{"compound": "NaCl-type LaSb", "system": "V(La)⁰ defect, supercell of 32 atoms", "method": "r²SCAN+D3(BJ)", "electronic density of states near the Fermi level (within about 0.4 eV) [states/eV per atom]": 0.341}
{"compound": "Cu", "space_group": "Fm-3m", "system": "Ag substituting for Cu, 12.5% Ag", "method": "SCAN", "remark": "doubtful: the k-mesh, or the interpolation on it, may be too coarse", "electronic density of states near the Fermi level (within about 0.4 eV) [states/eV per atom]": 0.312}
{"compound": "Ga4SeS3", "space_group": "P3m1", "system": "neutral Ga-on-Se antisite, under -0.8% of biaxial strain in the (0001) plane, 32-atom cell", "method": "TASK", "remark": "doubtful", "total magnetic moment per cell [Bohr magnetons]": 0.124, "largest single-site spin moment (m_max) [Bohr magnetons]": 0.010}
{"compound": "trigonal ordered MoS0.5Te1.5", "space_group": "P3m1, No. 156", "system": "Sb(Te) defect (site 3 of 3), x_Sb = 16.7%", "method": "rev-vdW-DF2", "unit cell dimension a [Å]": 3.400, "unit-cell parameter c [Å]": 13.73, "average distance from the dopant site to its 3 nearest neighbors [Å]": 2.840, "relative change in mean atomic volume [%]": -1.394}
{"compound": "FeCoNi2", "space_group": "Cm", "method": "LAK", "volume per atom [Å3/atom]": 11.7}
{"compound": "monoclinic ordered GaTe0.5Se0.5", "space_group": "Cm, No. 8", "system": "free-standing 2D crystal, number of layers: 2", "method": "PBE+D3(BJ)", "average nearest-neighbor distance [Å]": 2.523, "thickness d from the bottommost to the topmost atom [Å]": 9.047, "mean layer spacing [Å]": 5.659}
{"compound": "cubic Hg3PbS4", "space_group": "Pm-3m, No. 221", "method": "PET-OMat-S (machine-learned potential)", "arithmetic mean of the Voigt and Reuss shear moduli [GPa]": 21.56, "Hill-averaged Young's modulus [GPa]": 57.97, "highest Γ-point phonon frequency of the simulation cell [cm⁻¹]": 200.8}
{"compound": "In3GaAl2Sb6", "space_group": "P3m1", "system": "neutral In vacancy (site 1 of 3), 36-atom cell", "method": "r2SCAN", "remark": "doubtful: the moment doesn't fit the electron count, so bands are partly filled on this k-mesh", "total magnetic moment per cell [Bohr magnetons]": 0.556, "largest single-site spin moment (m_max) [Bohr magnetons]": 0.062}
{"compound": "tetragonal Ga3NAs2", "space_group": "I-4m2, No. 119", "system": "(100) facet, film 7.6 angstroms in thickness", "method": "RPBE", "remark": "doubtful: it includes the strain energy of another functional's geometry", "γ_surf [J m-2]": 0.35}
{"compound": "orthorhombic PtSi", "system": "(010) facet, film 7.3 angstroms in thickness", "method": "PBE", "γ_surf [J m-2]": 1.42}
{"compound": "AgP2BiS6", "system": "Pb(P) defect (site 1 of 2) in a sheet, on 1 of 6 sublattice sites", "method": "PBE", "remark": "doubtful", "vacuum work function [eV]": 5.93}
{"compound": "monoclinic TaWMoS6", "space_group": "Cm, No. 8", "system": "free-standing 2D crystal, number of layers: 2", "method": "PBE+D3(BJ)", "calculated electronic band gap [eV]": 0.00}
{"compound": "NiZnAs2Te2", "space_group": "Pmn21", "method": "PBE", "remark": "doubtful: it includes the strain energy of another functional's geometry", "ΔHf [eV/atom]": -0.08}
{"compound": "monoclinic Ni3Se4", "method": "PBEsol", "volume per atom [Å3/atom]": 16.0, "observed": "volume = 16.79 Å³/atom (diffraction)"}
{"compound": "chalcopyrite ZnGeP2", "system": "(110) facet, film 3.9 angstroms in thickness", "method": "GLLB-SC", "calculated minimum direct band gap [eV]": 2.397, "observed": "bulk ZnGeP2 (chalcopyrite, I-42d): smallest direct gap = 2.37 eV (300 K, A transition, pseudodirect material)"}
{"compound": "M'-YTaO4", "space_group": "P2/c", "system": "neutral O interstitial, 24-atom cell", "method": "PBEsol", "calculated largest gap near EF [eV]": 3.805, "calculated gap between the highest occupied and lowest unoccupied levels [eV]": 3.805, "observed": "undoped YTaO4 (P2/c): band gap = 5.1 eV (powder, absorption edge and luminescence excitation)"}
{"compound": "Cs2AgBiBr6", "space_group": "Fm-3m", "system": "Cd substituting for Ag, 1 in 4", "method": "r2SCAN", "remark": "doubtful", "total magnetic moment per cell [Bohr magnetons]": 0.378, "largest single-site spin moment (m_max) [Bohr magnetons]": 0.045}
{"compound": "ZrPt3SeS7", "system": "free-standing 2D crystal", "method": "PBE", "remark": "doubtful: the cell and its end members may not have kept one structure", "mixing energy relative to isostructural Pt4SeS7 and Zr4SeS7 sheets [meV per atom]": 60.48}
{"compound": "akimotoite (MgSiO3)", "system": "(11-20) facet, film 7.1 angstroms in thickness", "method": "LDA", "CBM depth below vacuum [eV]": 3.37}
{"compound": "hcp Sr", "space_group": "P63/mmc", "method": "PBEsol", "electronic density of states near the Fermi level (within about 0.2 eV) [states/eV per atom]": 1.529, "average Fermi velocity [10⁵ m/s]": 2.343}
{"compound": "6H-SiC", "space_group": "P63mc", "system": "Al substituting for Si (site 3 of 3), 1 in 24", "method": "PET-OMAD-S+D3(BJ) (machine-learned potential)", "ΔE_sub [eV]": 1.60}
{"compound": "trigonal Hf3S3TeSe2", "space_group": "P31m, No. 157", "method": "optB88-vdW", "remark": "doubtful: it includes the strain energy of another functional's geometry", "ΔHf [eV/atom]": -1.56}
{"compound": "LaYAl2O6", "space_group": "R32", "method": "PBEsol", "volumetric mass density [g cm⁻³]": 5.998, "average nearest-neighbor distance [Å]": 1.983, "unit cell dimension a [Å]": 5.309, "unit-cell parameter c [Å]": 12.85, "mean Y–neighbor distance (3 nearest neighbors) [Å]": 2.275, "mean La–neighbor distance (3 nearest neighbors) [Å]": 2.392}
{"compound": "hexagonal LaH2F", "space_group": "P6/mmm, No. 191", "system": "V(F)⁰ defect, supercell of 32 atoms", "method": "r2SCAN", "total magnetic moment per cell [Bohr magnetons]": 1, "largest single-site spin moment (m_max) [Bohr magnetons]": 0.056}